Compound & Symmetry & System & experiment & Method & Remark & Ionization energy [eV] \\
\hline
MgSeO4 (magnesium selenate) & I-4, #82 & (100) slab, 8.1 Å thick & - & LDA & - & 9.00 \\
NaKC2 (010) & Pnma, #62 & 5.4 Å thick & - & r2SCAN & - & 4.29 \\
MgSi2O5 (001) & Cmcm, #63 & 4.8 Å thick & - & HSE12s & - & 8.53 \\
Ge2Si (100) & C2, #5 & 8.3 Å film with H-terminated surfaces & - & PBEsol & - & 5.02 \\
Hf5S8Se2 & - & two-dimensional structure & - & PBEsol & - & 6.00 \\
MgZn2P2 & P-3m1 & (11-20) surface, 7.8 Å film & - & r2SCAN & - & 4.82 \\
cubic ceric oxide (311) & - & 9.8 Å thick & CeO2 (Fm-3m): ionisation energy 7.55 eV (film, (111) face, photoelectron spectroscopy) & r2SCAN & - & 5.48 \\
Pb2CaTe3 (010) & Immm, #71 & 16.0 Å thick & - & PBEsol & - & 4.50 \\
ThNiPb & F-43m & (110) surface, 13.9 Å film & - & r2SCAN+rVV10 & - & 3.62 \\
CdPb2SeTe2 (010) & Imm2, #44 & 6.2 Å thick & - & LDA & - & 4.81 \\
Pd2SeS3 & Pc, #7 & two-dimensional structure, 3-layer & - & r2SCAN+rVV10 & - & 5.07 \\
Bi2AcLi2K (11-20) & P-3m1, #164 & 7.3 Å thick & - & HSEsol & - & 3.84 \\
Ga2TeSe & - & neutral Te vacancy in a sheet, 32-atom cell & - & vdW-DF3-opt2 & - & 5.43 \\
Bi2MgO6 (001) & P4_2/mnm, #136 & 4.9 Å thick & - & r2SCAN & - & 6.86 \\
AlSiP3 & Pnma & (001) surface, 6.1 Å film & - & HSE06 & - & 5.61 \\
Hf2ZrSnS8 & C2/m & sheet, 3 layers & - & HSE12 & - & 7.38 \\
chalcopyrite CuBSe2 & I-42d & (110) surface, 3.7 Å film & - & r2SCAN & - & 5.83 \\
SnW2S5Te & Cm, #8 & two-dimensional structure, 2-layer & - & MS-PBEl & doubtful & 5.76 \\
Al4P2AsSb (11-20) & P3m1, #156 & 4.0 Å thick & - & r2SCAN+rVV10 & - & 5.85 \\
GaHg2CsTe4 (001) & I222, #23 & 18.9 Å thick & - & HSE06 & - & 5.78 \\
Ag2H2F5 (100) & Immm, #71 & 7.1 Å thick & - & LDA & - & 7.54 \\
Ga3InP3As (11-20) & R3m, #160 & 4.0 Å thick & - & HSE06 & - & 5.94 \\
GaInSb2 (110) & Pmc2_1, #26 & 11.6 Å thick & - & PBEsol & - & 4.52 \\
SnCs2Cl2I2 (100) & I4/mmm, #139 & 5.5 Å thick & - & r2SCAN & - & 5.26 \\